First-principles data

When 1T-SnSe2 [P-3m1] is calculated with GW (G0W0 from PBE), the theoretical smallest direct gap is 1.327 eV. In experiments on SnSe2 (P-3m1), the smallest direct gap is 1.62 eV (CdI2 type (C6), direct transition, optical absorption). We ran vdW-DF-C09 on Sr2MoReO6 [Fm-3m] and found that its theoretical band gap is 0.00 eV. When SrSnTi2Se6 [P4/mmm] (at 3 GPa) is calculated with PBE, the volume is 24.0 Å³/atom. When HfZr3O8 [Pm] ((001) biaxial strain, ε∥ = +2.4%, ε⊥ = 0) is calculated with PBEsol, the hole mass (harmonic mean over directions) is 2.543 m_e, the energy relative to the unstrained cell is 14.45 meV/atom and the mean in-plane stress, positive in tension is 8.150 GPa. We ran HSE06 on AlIn3Sb2As2 [Cmm2] (under 3 GPa pressure) and found that its theoretical band gap is 0.82 eV. When La5Sb3 [P63/mcm] is calculated with PBE, the density is 6.663 g/cm³, the mean distance to the nearest neighbour is 3.261 Å, the lattice constant a is 9.561 Å, the lattice constant c is 6.673 Å and the mean distance from the Sb site to its 11 nearest neighbours is 3.517 Å. In the lab, it shows a = 9.42, c = 6.62 Å (D8_8). When LiTaO3 [Cmcm] (-3% isotropic strain within the (100) plane) is calculated with PET-OMAD-S (machine-learned potential), the volume is 13.4 Å³/atom. In experiments on unstrained LiTaO3 (R3c), the volume is 10.56 Å³/atom (diffraction). We ran LDA on TlTiOSe [Pmm2] and found that its magnetic moment is 0.00 μB/atom.